First-principles data

Zr4C3 (#12) by r2SCAN -> bulk elastic modulus 181 GPa
Au2AgAl (#123) by r2SCAN -> bulk elastic modulus 131 GPa
LaAg3Zn2 (#191) by r2SCAN -> bulk elastic modulus 84 GPa
Sc4Bi3Te (#65) by r²SCAN+rVV10 -> bulk elastic modulus 67 GPa
ZnNi2O4 (#88) by r²SCAN+U -> bulk elastic modulus 190 GPa
MgScAlO4 (#74) by r2SCAN -> bulk elastic modulus 187 GPa; vs experiment: MgScAlO4 (rhombohedral YbFe2O4-type layered, R-3m): bulk modulus = 143 GPa (300 K, high-pressure synchrotron powder XRD)
Heusler Fe2MnSi by r2SCAN -> bulk elastic modulus 223 GPa
Re2P5 (#2) by r2SCAN -> bulk elastic modulus 175 GPa
Nb4InB2P (P-6m2) by r2SCAN -> bulk elastic modulus 173 GPa
BaCa2MgPt (#123) by r2SCAN -> bulk elastic modulus 32 GPa
La8Au2C (#12) by r2SCAN -> bulk elastic modulus 27 GPa
Fe2PtGa (#216) by r2SCAN -> bulk elastic modulus 184 GPa
LaMg2Au4Zn (#166) by r2SCAN -> bulk elastic modulus 87 GPa
LaMg2Ga2 (#139) by r2SCAN -> bulk elastic modulus 59 GPa
Sc3MgGa (#63) by r2SCAN -> bulk elastic modulus 65 GPa
orthorhombic MnCoSi by r2SCAN -> bulk elastic modulus 168 GPa
SrHfPt2 (#123) by r2SCAN -> bulk elastic modulus 101 GPa
La9InSn2 (#123) by r2SCAN -> bulk elastic modulus 39 GPa
BaSr8Ca4 (#87) by r2SCAN -> bulk elastic modulus 14 GPa
K2Cu3US5 (#63) by r2SCAN -> bulk elastic modulus 39 GPa
Y4SbP2 (#63) by r²SCAN+rVV10 -> bulk elastic modulus 78 GPa
In3Se (#166) by r²SCAN+rVV10 -> bulk elastic modulus 43 GPa
Ca3GaGe3 (#44) by r2SCAN -> bulk elastic modulus 53 GPa
Sc4Co3Ni (P4/mmm) by r2SCAN -> bulk elastic modulus 102 GPa